First-principles data

When orthorhombic GaNi2As (Pmc21) is calculated with DFT-PBEsol, the unit-cell parameter a is 3.515 angstrom, the b-axis lattice constant is 5.676 angstrom, the lattice parameter c is 5.285 angstrom, the crystal density is 8.254 g/cm³, the mean nearest-neighbour (NN) spacing is 2.329 angstrom and the minimum atomic pair distance r_min is 2.297 angstrom.

We ran DFT-PBE on rhombohedral BiPt2Y2Sb (R3m) and found that its unit-cell parameter a is 4.721 angstrom and its lattice parameter c is 23.17 angstrom.

When trigonal Ti3WN4 (P-3m1) is calculated with DFT (LDA), the unit-cell parameter a is 2.862 angstrom and the lattice parameter c is 10.66 angstrom.

We ran DFT-PBE on rhombohedral Al7PAs6 (R3m) and found that its unit-cell parameter a is 4.028 angstrom and its lattice parameter c is 69.06 angstrom.

When WMoO6 (Pmn21) is calculated with rev-vdW-DF2, the unit-cell parameter a is 3.739 angstrom, the b-axis lattice constant is 14.19 angstrom, the lattice parameter c is 3.842 angstrom, the crystal density is 6.123 g/cm³, the mean nearest-neighbour (NN) spacing is 1.788 angstrom and the avg. interlayer spacing is 7.096 angstrom.

When CdZnSSe (Pmc21) is calculated with DFT-r2SCAN, the unit-cell parameter a is 4.021 angstrom, the b-axis lattice constant is 7.091 angstrom, the lattice parameter c is 6.716 angstrom, the crystal density is 5.009 g/cm³, the mean nearest-neighbour (NN) spacing is 2.435 angstrom and the minimum atomic pair distance r_min is 2.373 angstrom.

When rocksalt ZrN (Fm-3m) is calculated with DFT-PBEsol, the unit-cell parameter a is 4.554 angstrom, the crystal density is 7.399 g/cm³, the mean nearest-neighbour (NN) spacing is 2.277 angstrom and the minimum atomic pair distance r_min is 2.277 angstrom. In the lab, it shows a = 4.56 Å (cubic, 298 K) and a density of 7.09 g/cm³ (fcc).

We ran DFT-PBE on a Fe_Mn center (next to 8 Mn) in cubic GaMn3 (Fm-3m) (1 of 24 replaced) (remark: not the ground state) and found that its unit-cell parameter a is 5.746 angstrom, its ⟨d⟩ from the doped site to its 8 NNs is 2.471 angstrom and its change in average atomic volume is -0.285 %.

When tetragonal CuAu3 (P4/mmm) is calculated with DFT-PBEsol, the unit-cell parameter a is 2.836 angstrom, the lattice parameter c is 7.762 angstrom, the crystal density is 17.41 g/cm³, the mean nearest-neighbour (NN) spacing is 2.710 angstrom and the minimum atomic pair distance r_min is 2.668 angstrom.

We ran DFT-PBE on a Cl_O center (next to 1 Fe and 3 In) in hexagonal FeMnIn2O6 (P-6m2) (4.17% Cl substitution) (remark: not the ground state) and found that its unit-cell parameter a is 3.394 angstrom, its lattice parameter c is 12.60 angstrom, its ⟨d⟩ from the doped site to its 4 NNs is 2.497 angstrom and its change in average atomic volume is 3.765 %.

When a Nb_Hf center (next to 6 C) in cubic Hf4C3N (Pm-3m) (1 of 16 replaced) is calculated with DFT-r2SCAN, the unit-cell parameter a is 4.592 angstrom, the ⟨d⟩ from the doped site to its 6 NNs is 2.273 angstrom and the change in average atomic volume is -0.713 %.

We ran DFT-r2SCAN on Hf2GaSb3 (P-4m2) and found that its unit-cell parameter a is 3.906 angstrom and its lattice parameter c is 8.675 angstrom. As measured, it has a = 3.898, c = 8.627 Å (X-ray powder diffraction).

When a B_C center (site 3 of 3) in rhombohedral Ta4ZrC5 (R-3m) (20% B substitution) is calculated with DFT-PBEsol, the unit-cell parameter a is 3.186 angstrom, the lattice parameter c is 39.12 angstrom, the ⟨d⟩ from the doped site to its 6 NNs is 2.269 angstrom and the change in average atomic volume is 1.671 %.

We ran DFT-r2SCAN on Sn substituting for Al (4-fold site) in InAl3C3 (P-6m2) (16.7% Sn) and found that its unit-cell parameter a is 3.427 angstrom, its lattice parameter c is 9.730 angstrom, its ⟨d⟩ from the doped site to its 4 NNs is 2.160 angstrom and its change in average atomic volume is 4.194 %.

When hexagonal Ru3YB2 (P6/mmm) is calculated with DFT-r2SCAN, the unit-cell parameter a is 5.484 angstrom and the lattice parameter c is 3.017 angstrom. Measurements on it find a = 5.471 Å (hexagonal CeCo3B2 type).

When Sb4Ga2Se6Te3 (Cm) is calculated with PBE+D3(BJ), the unit-cell parameter a is 19.04 angstrom, the b-axis lattice constant is 4.008 angstrom, the lattice parameter c is 13.19 angstrom, the crystal density is 6.280 g/cm³, the mean nearest-neighbour (NN) spacing is 2.769 angstrom and the β angle of the conventional unit cell is 128.8 °.

We ran DFT (LDA) on FeB-type TiSi (Pnma) and found that its unit-cell parameter a is 6.400 angstrom, its b-axis lattice constant is 3.591 angstrom, its lattice parameter c is 4.925 angstrom, its crystal density is 4.457 g/cm³, its mean nearest-neighbour (NN) spacing is 2.448 angstrom and its minimum atomic pair distance r_min is 2.374 angstrom. Measurements on TiSi (Pnma) find a = 6.55, b = 3.64, c = 4.99 Å (published cell of synthetic TiSi, on the paper's own axes) and a density of 4.24 g/cm³ (yeite, FeB type, single crystal, calculated from EBSD cell and empirical formula).

When trigonal CrNaS2 (P-3m1) is calculated with DFT-PBEsol, the unit-cell parameter a is 3.521 angstrom, the lattice parameter c is 6.518 angstrom, the crystal density is 3.301 g/cm³, the mean nearest-neighbour (NN) spacing is 2.510 angstrom and the minimum atomic pair distance r_min is 2.400 angstrom. Experimentally, CrNaS2 (caswellsilverite, R-3m) has a density of 3.3 g/cm³ (calculated from cell, X-ray).

We ran DFT-PBE on B1 ZrC and found that its unit-cell parameter a is 4.707 angstrom, its crystal density is 6.575 g/cm³, its mean nearest-neighbour (NN) spacing is 2.354 angstrom and its average distance between C and its 6 nearest neighbours is 2.354 angstrom. As measured, it has a = 4.68 Å (fcc) and a density of 6.5 g/cm³ (rocksalt, 298 K).

When Ca substituting for Sr in SrHfC3N6 (R3) (1 in 4) is calculated with DFT-PBEsol, the unit-cell parameter a is 6.421 angstrom, the lattice parameter c is 14.52 angstrom, the ⟨d⟩ from the doped site to its 6 NNs is 2.487 angstrom and the change in average atomic volume is -1.437 %.

When hexagonal antiperovskite Ba3NaN is calculated with DFT-PBEsol, the unit-cell parameter a is 8.348 angstrom, the lattice parameter c is 6.829 angstrom, the crystal density is 3.618 g/cm³, the mean nearest-neighbour (NN) spacing is 2.991 angstrom and the minimum atomic pair distance r_min is 2.692 angstrom. Experiment gives Ba3NaN (P63/mmc) a = 8.441 Å.

We ran DFT-PBEsol on Li3TaO4 (Pmn21) and found that its unit-cell parameter a is 6.528 angstrom, its b-axis lattice constant is 5.626 angstrom and its lattice parameter c is 4.854 angstrom.

We ran DFT-PBEsol on monoclinic ordered Hf0.5Ti0.5Si (P21/m) and found that its unit-cell parameter a is 5.098 angstrom, its b-axis lattice constant is 3.685 angstrom, its lattice parameter c is 6.674 angstrom, its crystal density is 7.486 g/cm³, its mean nearest-neighbour (NN) spacing is 2.516 angstrom and its β angle of the conventional unit cell is 91.03 °.

When tetragonal TiLaO3 (I4/mcm) is calculated with DFT-PBE, the unit-cell parameter a is 5.546 angstrom, the lattice parameter c is 8.023 angstrom, the crystal density is 6.319 g/cm³, the mean nearest-neighbour (NN) spacing is 2.110 angstrom and the average distance between Ti and its 6 nearest neighbours is 2.003 angstrom.